Calculated properties

* Ba₃SrNb₂O₉ in P-3m1, trigonal, substitutional zirconium impurity at the niobium site, 1 in every 4 substituted: r2SCAN meta-GGA lattice constant a 5.982 Å, lattice constant c 7.692 Å, mean distance from the doped site to its 3 nearest neighbours 2.047 Å, change in volume per atom 1.422 %
* AuCu₃ in P6₃/mmc, hexagonal, substitutional nickel impurity at the copper site, 1 in every 18 substituted: r2SCAN meta-GGA lattice constant a 5.276 Å, lattice constant c 4.300 Å, mean distance from the doped site to its 12 nearest neighbours 2.621 Å, change in volume per atom -0.437 %
* A15 Mo₃Sn, substitutional gold impurity at the molybdenum site, 1 in every 24 substituted: r2SCAN meta-GGA lattice constant a 5.106 Å, mean distance from the doped site to its 14 nearest neighbours 2.998 Å, change in volume per atom 0.740 %
* Cd₇SSe₂Te₄ in Cm, monoclinic, substitutional indium impurity at the cadmium site (site 4 of 7), 1 in every 14 substituted: r2SCAN meta-GGA lattice constant a 32.05 Å, lattice constant b 4.535 Å, lattice constant c 6.312 Å, mean distance from the doped site to its 4 nearest neighbours 2.761 Å, change in volume per atom 1.133 %
* ordered Si₀.₅Ge₀.₁₈₇₅Sn₀.₃₁₂₅ in P1, triclinic, substitutional lead impurity at the silicon site (site 5 of 8), 1 in every 16 substituted: r2SCAN meta-GGA lattice constant a 4.163 Å, lattice constant b 9.294 Å, lattice constant c 10.97 Å, mean distance from the doped site to its 4 nearest neighbours 2.634 Å, change in volume per atom 2.458 %
* L12 FePd₃ in Pm-3m, cubic, substitutional bismuth impurity at the iron site, 1 in every 8 substituted: r2SCAN meta-GGA lattice constant a 3.893 Å, mean distance from the doped site to its 12 nearest neighbours 2.838 Å, change in volume per atom 2.503 %
* La₆AgGa in I4/mmm, tetragonal: r2SCAN meta-GGA lattice constant a 5.477 Å, lattice constant c 16.93 Å, density 6.613 g/cm³, mean distance to the nearest neighbour 3.333 Å, shortest distance between two atoms 3.263 Å
* YSi2 in P6/mmm: r2SCAN meta-GGA lattice constant a 4.063 Å, lattice constant c 4.001 Å; vs lab value: a = 3.85, c = 4.14 Å (diffraction)
* MoRu₂Ni in P4/mmm, tetragonal, substitutional zinc impurity at the nickel site, 1 in every 8 substituted: r2SCAN meta-GGA lattice constant a 3.832 Å, lattice constant c 3.629 Å, mean distance from the doped site to its 12 nearest neighbours 2.697 Å, change in volume per atom 0.736 %
* In₂Ga₂P₃As in Pm, monoclinic, substitutional lead impurity at the indium site (site 1 of 4), 1 in every 8 substituted: r2SCAN meta-GGA lattice constant a 7.082 Å, lattice constant b 4.052 Å, lattice constant c 13.54 Å, mean distance from the doped site to its 4 nearest neighbours 2.677 Å, change in volume per atom 1.424 %
* Nb₂S in P4/nmm, tetragonal: r²SCAN+D3(BJ) lattice constant a 3.329 Å, lattice constant c 9.141 Å, density 7.142 g/cm³, mean distance to the nearest neighbour 2.566 Å, mean distance from S to its 5 nearest neighbours 2.549 Å
* VRuRhZn in F-43m, cubic, substitutional molybdenum impurity at the vanadium site, 1 in every 8 substituted: r2SCAN meta-GGA lattice constant a 5.977 Å, mean distance from the doped site to its 8 nearest neighbours 2.609 Å, change in volume per atom 0.804 %
* alpha-Zn₃P₂ in P4₂/nmc, tetragonal, substitutional tellurium impurity at the zinc site (site 2 of 3), 1 in every 24 substituted: HSE06 hybrid DFT lattice constant a 8.081 Å, lattice constant c 11.76 Å, mean distance from the doped site to its 4 nearest neighbours 2.641 Å, change in volume per atom 2.467 %
* C₂NH₈Br in P2₁/m, monoclinic, substitutional chlorine impurity at the bromine site, 1 in every 4 substituted: HSE06+D3 lattice constant a 4.498 Å, lattice constant b 6.086 Å, lattice constant c 8.269 Å, mean distance from the doped site to its 3 nearest neighbours 2.177 Å, change in volume per atom -1.703 %
* ordered MoAs₀.₅P₀.₅ in P-6m2, hexagonal, substitutional manganese impurity at the molybdenum site, 1 in every 18 substituted: r2SCAN meta-GGA lattice constant a 3.280 Å, lattice constant c 6.538 Å, mean distance from the doped site to its 6 nearest neighbours 2.494 Å, change in volume per atom -0.078 %
* Sc3CoGa3Ge2 in P31m, Cu substituting for Ge, 1 in 6: r2SCAN meta-GGA lattice constant a 6.609 Å, lattice constant c 3.944 Å, mean distance from the doped site to its 9 nearest neighbours 2.682 Å, change in volume per atom -0.637 %